First-principles data

[PBEsol+U] hexagonal CmCl3 (0001) in #176, d_slab = 8.2 Å: net moment = 1.8 μB/atom
[HSE06] orthorhombic Na2MgAlF7 in #74: lattice constant a = 7.072 Å, lattice constant b = 10.02 Å, lattice constant c = 7.346 Å; vs observed: a = 7.051, b = 9.968, c = 7.285 Å (diffraction, on the paper's own axes)
[HISS] monoclinic Al2S2Se in #12, 2D sheet, layer count 1: mean electron mass = 0.67 m_e
[r2SCAN] trigonal BaMgAsH (11-20) in #156, d_slab = 4.5 Å: ionization energy = 3.6 eV
[rVV10] rhombohedral Ti3CrTe8 in #166, O_i⁰ defect, simulation box of 24 atoms: density of states within about 0.4 eV of the Fermi level = 0.504 states/eV per atom, spin polarisation near the Fermi level = 10.39 %, net spin moment of the cell = 5.61 μB, largest spin moment on one atom = 2.772 μB
[HSE06] monoclinic Zn3Sn2SiO9 in #5: energy of mixing from ZnSiO3 and ZnSnO3 in the Amm2 structure = -7.391 meV/atom
[HSE06] Ba3CaSr4Cd8 in R3m: volume = 41 Å³/atom
[r2SCAN] monoclinic IrPt7Ni2 in #8: density of states within about 0.4 eV of the Fermi level = 1.030 states/eV per atom, spin polarisation near the Fermi level = -5.55 %, largest spin moment on one atom = 1.072 μB
[HSE06] monoclinic Sr4P2ClBr in #10, La_Sr defect (next to 1 Br, 2 Cl and 3 P), 1 in every 16 substituted: calculated widest gap near the Fermi level = 1.969 eV, calculated gap between filled and empty levels = 0.000 eV
[SOGGA] cubic Ag in #225, In_Ag defect, 1 in every 27 substituted (remark: doubtful): density of states within about 0.4 eV of the Fermi level = 0.307 states/eV per atom
[MS2] TaNbN in Cm: calculated band gap = 0.0 eV
[vdW-DF2] monoclinic CuZnF5 in #15, O_F defect (site 1 of 3), 1 in every 20 substituted (remark: not the ground state): net spin moment of the cell = 4.945 μB, largest spin moment on one atom = 0.982 μB
[mBEEF] HfTi2Al2 in P4/mbm, (100) surface, 14.7 Å film: work function = 4.0 eV
[GW (G₀W₀@r2SCAN)] monoclinic CsCaMnCl6 in #5, I_Cl defect (site 1 of 3), 1 in every 18 substituted (remark: doubtful): calculated widest gap near the Fermi level = 2.946 eV
[r2SCAN] tetragonal CaPdAlSi2 (100) in #119, d_slab = 8.1 Å: mean distance to the nearest neighbour = 2.553 Å, distance between the film's outermost nuclei = 6.464 Å, shortest distance between two atoms = 2.355 Å
[LDA] CuInHf2O6 in R3, neutral Hf interstitial, 70-atom cell, from the pure elements (remark: doubtful: it includes the strain energy of another functional's geometry): defect formation energy = -1.1 eV
[HSE12s] hexagonal NbInS2 (11-20) in #187, d_slab = 6.6 Å: calculated band gap = 0.0 eV
[r2SCAN] tetragonal Fe4Zn3 (001) in #139, d_slab = 10.0 Å: calculated band gap = 0.0 eV
[PBEsol] monoclinic LaCN2Cl in #11: bulk modulus = 84 GPa
[PBEsol+DMFT] rhombohedral MnB2SnO6 in #148, Sn_Mn⁰ defect, simulation box of 40 atoms: largest lasting moment of a d shell in the paramagnet = 4.870 μB, largest instantaneous moment of a d shell = 4.883 μB
[SOGGA] TiSi2 in P3212, Bi substituting for Si, 1 in 18: density of states within about 0.4 eV of the Fermi level = 0.388 states/eV per atom
[r2SCAN] orthorhombic YCuO3 in #57, Hg_Cu defect, 1 in every 8 substituted: net spin moment of the cell = 1 μB, largest spin moment on one atom = 0.221 μB
[HSE06] monoclinic AuAgCuIn3 (110) in #12, d_slab = 14.1 Å: calculated band gap = 0.0 eV
[HSE06+D3(BJ)] Hf2TiSSe5 in Cm, Br substituting for Se (site 5 of 5), 1 in 15 (remark: doubtful: it includes the strain energy of another functional's geometry): substitution energy = -0.2 eV
[PBEsol] cubic Se in #221: density of states within about 0.4 eV of the Fermi level = 0.506 states/eV per atom
[SevenNet-l3i5 (machine-learned potential)] cubic HfFe4Al in #216, Hf_Al⁰ defect, 24-atom cell, μi = μi(pure element): defect formation energy = -0.3 eV
[rev-vdW-DF2] rhombohedral WSn3S4Se4 in #160, Cl_S defect (next to 3 Sn), 1 in every 8 substituted: substitution energy = -1.4 eV
[HSE12s] orthorhombic Nb2Co3Cu (010) in #40, d_slab = 12.3 Å (remark: doubtful: it includes the strain energy of another functional's geometry): surface energy = 2.1 J/m2
[r2SCAN] SrTl3, (111) slab, approx. thickness 8 Å, Ba instead of the outermost Sr (remark: doubtful: the k-mesh, or the interpolation on it, may be too coarse): density of states within about 0.2 eV of the Fermi level = 0.614 states/eV per atom
[PBEsol] trigonal Ba3YNb2O9 in #164, Y_i⁰ defect, 30-atom cell, μi = μi(pure element): defect formation energy = 4.5 eV
[r2SCAN] Ta5W4Ru in P4/mmm, (110) surface, 6.8 Å film: surface energy = 3.2 J/m2
[r2SCAN+D3(BJ)-ATM] trigonal In2AlNAs2 (11-20) in #156, d_slab = 5.9 Å: surface energy = 0.8 J/m2